Calculated properties

A 2D sheet of GaSbSe2Te (space group R3m, #160) (N = 2 layers) was studied in PBEsol+D3(BJ) (remark: doubtful), where its work function equals 4.24 eV.
A neutral Al vacancy (site 1 of 2) in ScGaAl2O6 (space group R3) (40-atom cell) was studied in GGA-PBEsol, where its net spin moment of the cell equals 3 μB and its largest spin moment on one atom equals 0.462 μB.
Within GGA-PBEsol, Hf6N8TiZr (space group Fm-3m, #225) is found to have a density of states within about 0.4 eV of the Fermi level of 0.327 states/eV per atom.
Neutral antisite antimony on the arsenic sublattice (site 1 of 2) in As2BiMg6Sb (space group C2, #5) (calculated in a cell of 30 atoms) was studied in GGA-PBEsol, where its calculated widest gap near the Fermi level equals 0.353 eV and its calculated gap between filled and empty levels equals 0.353 eV.
Within r2SCAN meta-GGA, a (111) slab of Pt3Zn (ca. 9 Å thick, outermost zinc exchanged for aluminum) is found to have a density of states within about 0.2 eV of the Fermi level of 0.786 states/eV per atom.
Within GGA-PBEsol, a neutral Si vacancy in beta-Si3N4 (space group P63/m) (42-atom cell, Si-rich) is found to have a defect formation energy of 11.98 eV.
Within HSE06 hybrid DFT, alpha-V2O5 (space group Pmmn) is found to have a calculated band gap of 3.28 eV. When it is measured, the band gap is 2.35 eV.
SnGe (space group P-3m1) was studied in r2SCAN meta-GGA, where its density of states within about 0.4 eV of the Fermi level equals 0.053 states/eV per atom.
A (100) slab of BrCl5Cs2Sn (space group I4mm, #107) (3.7 Å thick) was studied in PET-OMat-S (machine-learned potential), where its surface energy equals 0.08 J/m².
Within GGA-PBEsol, cubic Cd2O4Sn is found to have an energy of formation of -1.29 eV per atom.
A (100) slab of PdPt (~9 Å thick ({111} of the parent cubic lattice), outermost Pd replaced by Co) was studied in GGA-PBE, where its mean distance to the nearest neighbour equals 2.648 Å, its height between the outermost atoms equals 6.764 Å and its distance from a replaced site to the nearest atom of the rest of the film equals 2.603 Å.
Within GGA-PBEsol, a (001) slab of Co3Fe (space group C2/c, #15) (4.0 Å thick) is found to have a mean distance to the nearest neighbour of 2.376 Å, a distance between the film's outermost nuclei of 2.075 Å and a shortest distance between two atoms of 2.359 Å.
Within GGA-PBE, scheelite LaNbO4 is found to have a lattice constant a of 5.434 Å, a lattice constant c of 11.74 Å, a density of 5.664 g/cm³, a mean distance to the nearest neighbour of 1.983 Å and a shortest distance between two atoms of 1.876 Å. Experimentally, LaNbO4 (monoclinic, C2/c) has a density of 5.906 g/cm³ (powder, X-ray density, XRD unit cell).
A chlorine substitutional on phosphorus (next to 4 Mo and 2 Ti) in MoP2Ti (space group Imm2, #44) (1 out of 18) was studied in r2SCAN meta-GGA, where its substitution energy equals 1.80 eV.
A (11-20) slab of Ge2SiSn (space group R3m, #160) (4.1 Å layer with hydrogen surface passivation) was studied in DFT-LDA, where its calculated band gap equals 1.77 eV.
A germanium substitutional on silicon (next to 4 Si) in Si3Sn (space group P-3m1, #164) (1 out of 24) was studied in WC, where its calculated gap between filled and empty levels equals 0.000 eV.
Within GGA-PBEsol, neutral antisite titanium on the germanium sublattice (next to 4 Hf, 2 Si and 3 Ti) in GeHfSiTi (space group P1, #1) (relative to the pure elements, supercell of 32 atoms) is found to have a defect formation energy of 2.43 eV.
A (11-20) slab of Cd2S3Se2Zn3 (space group R3m, #160) (8.0 Å thick) was studied in GGA-PBEsol, where its calculated band gap equals 1.99 eV.
Within GGA-PBE, AlNb (space group P-6m2, #187) is found to have a lattice constant a of 2.940 Å, a lattice constant c of 4.639 Å, a density of 5.734 g/cm³, a mean distance to the nearest neighbour of 2.874 Å and a shortest distance between two atoms of 2.874 Å.
Within PBE+D3(BJ), a 2D sheet of NbS2Se2W (space group Cm, #8) (N = 3 layers) (remark: doubtful) is found to have a work function of 5.38 eV.
A (11-20) slab of Al2NP (space group P3m1, #156) (8.7 Å thick) was studied in revPBE+D3(BJ), where its ionization potential equals 5.08 eV.
A 2D sheet of 4H-S2Sn (space group P63mc, #186) (N = 3 layers) was studied in PBE+D3(BJ), where its calculated band gap equals 1.35 eV. Experiment gives bulk S2Sn (4-layer polytype, P63mc) a band gap of 2.22 eV (optical absorption).
The neutral indium vacancy (next to 1 As and 3 Sb) in As3Ga2In3Sb2 (space group Cm, #8) (calculated in a cell of 30 atoms) was studied in HSEsol, where its calculated gap between filled and empty levels equals 0.000 eV.
Within rev-vdW-DF2, a 2D sheet of SeTeW (space group P-3m1, #164) (1L) (remark: doubtful) is found to have an electron affinity of 4.09 eV.